Computed values

[PET-OMat-S (machine-learned potential)] InGa4AsP4 (#160): bulk modulus K = 67 GPa
[PBEsol] LiMgPtP (F-43m): atomic volume = 14.1 Å3/atom
[LDA] In2TeS (Pmn21), +1% uniaxial strain along [001] (remark: doubtful: it relaxed to a cell whose proportions differ from the given one's by over 8%): atomic volume = 26.7 Å3/atom
[r2SCAN] Ag2InBSe4 (I-4): hole effective mass m_h* harmonically averaged over directions = 0.680 m_0
[PBEsol] La3Se2SF3 (#155): average electron effective mass = 0.35 m_0
[r2SCAN] TiCuAl2 intermetallic (#123): atomic volume = 14.5 Å3/atom
[PBEsol] theta-Al2O3, +1% equibiaxial strain in (001) (remark: without LO-TO splitting): highest-frequency Γ mode without LO–TO splitting = 812 cm^-1 [lab value: unstrained Al2O3 (corundum, R-3c): highest zone-centre phonon = 751 cm⁻¹ (ceramic, Raman backscattering)]
[PET-MAD-S 1.6+D3(BJ) (machine-learned potential)] InAlSSe (#6): bulk modulus K = 33 GPa
[Stillinger-Weber (force field)] Cd3Zn2S4Se (#160), uniaxial [11-20] strain of -0.5% (remark: without LO-TO splitting): highest-frequency Γ mode without LO–TO splitting = 444 cm^-1
[PET-OMat-S (machine-learned potential)] titanium niobium vanadium nitride TiNbV2N4 (#156): formation energy per atom = -1.17 eV atom⁻¹
[MACE-MPA-0 (machine-learned potential)] La2Zn3InAl4 (Amm2): bulk modulus K = 72 GPa
[PET-OMAD-S (machine-learned potential)] Be2Cd2ZnHgS6 (#8): Voigt–Reuss–Hill shear modulus = 24.42 GPa, Young's modulus (Voigt–Reuss–Hill average) = 65.39 GPa, highest zone-center phonon frequency of the computed cell = 596.1 cm^-1, mixing energy relative to BeCdHgS3 and BeCdZnS3 in the P3m1 structure = 0.326 meV atom⁻¹, Poisson's ratio (Voigt–Reuss–Hill average) = 0.339, polycrystalline longitudinal sound velocity = 4.562 km s⁻¹
[TASK] indium telluride InTe (#166), -0.8% equibiaxial strain in (0001): computed E_g = 1.18 eV [lab value: unstrained InTe (tetragonal TlSe-type, I4/mcm): band gap = 0.4 eV (77 K, scanning tunnelling spectroscopy)]
[DD-r²SCANH] chalcopyrite MgSiP2, uniaxially strained by -2.25% along [001], zero transverse strain: computed E_g = 2.01 eV [lab value: unstrained MgSiP2 (chalcopyrite, I-42d): band gap = 2.34 eV (UV-vis-NIR transmittance)]
[Stillinger-Weber (force field)] Hg8S6SeTe (#160): atomic volume = 26.4 Å3/atom
[PET-OMat-S (machine-learned potential)] TiMoRu6 (P4/mmm) (remark: without LO-TO splitting): highest-frequency Γ mode without LO–TO splitting = 207 cm^-1
[HSE06+D3(BJ)] SrMnAs (P4/nmm) (remark: not the ground state; doubtful: it relaxed to a cell whose proportions differ from the given one's by over 8%): transverse wave speed c_T in a polycrystalline solid = 2.701 km s⁻¹, θ_D^el = 312.8 K
[AM05] ZrTaAg intermetallic (#129): formation energy per atom = -0.07 eV atom⁻¹
[r2SCAN] W2Nb2CN (#156) (remark: without LO-TO splitting): highest-frequency Γ mode without LO–TO splitting = 633 cm^-1
[HISS+SOC] Ta4AlW5 intermetallic (#123): computed E_g = 0.00 eV
[PBEsol] NaSr2CsCl6 (R3): total (electronic + ionic) dielectric constant = 7.1
[r2SCAN] Na2AgTlBr3Cl3 (#1) (remark: doubtful): hole effective mass m_h* harmonically averaged over directions = 1.575 m_0
[r2SCAN] lanthanum palladium copper germanide La2PdCuGe2 (#187), uniaxial [1-100] strain of +1.6%: density of electronic states g(E) within roughly 0.2 eV on either side of the Fermi level = 0.536 states/eV per atom, energy relative to the unstrained structure = 2.098 meV atom⁻¹, axial stress under uniaxial loading (tensile positive) = 1.719 GPa
[Stillinger-Weber (force field)] Zn3Se2Te (Imm2) (remark: without LO-TO splitting): highest-frequency Γ mode without LO–TO splitting = 324 cm^-1